- YNiP2 (#119): HSE V/N 16.4 Å^3/atom
- HfTaSi (#129): TM density of states N(E) averaged over approximately EF ± 0.2 eV 0.403 states/eV per atom
- InGaZnO4 (IGZO) (#160): DD-r2SCANH+SOC calculated min. direct gap 4.007 eV; vs experiment: InGaZnO4 (R-3m): band gap = 3.27 eV (powder, optical gap)
- HfTiN2S (#107), (001) in-plane biaxial strain of -0.5%: r²SCAN wavenumber of the lowest-lying optical phonon at the Brillouin zone centre (negative if imaginary) 58.72 cm-1
- ordered InP0.2Sb0.8 (#160), (0001) in-plane biaxial strain of +1.5%: GGA-PBEsol wavenumber of the lowest-lying optical phonon at the Brillouin zone centre (negative if imaginary) 25.57 cm-1
- YMn2Ga2C (#123): MACE-MPA-0 (machine-learned potential) bulk modulus B0 120 GPa
- Rb2HOCl (P21/m): MACE-MPA-0 (machine-learned potential) wavenumber of the lowest-lying optical phonon at the Brillouin zone centre (negative if imaginary) 41.60 cm-1
- BaLaO2Cl (#99): r²SCAN unit-cell parameter a 4.360 Å, c-axis length 6.758 Å, crystallographic density Dx 4.444 g/cm3, mean nearest-neighbour (NN) spacing 2.513 Å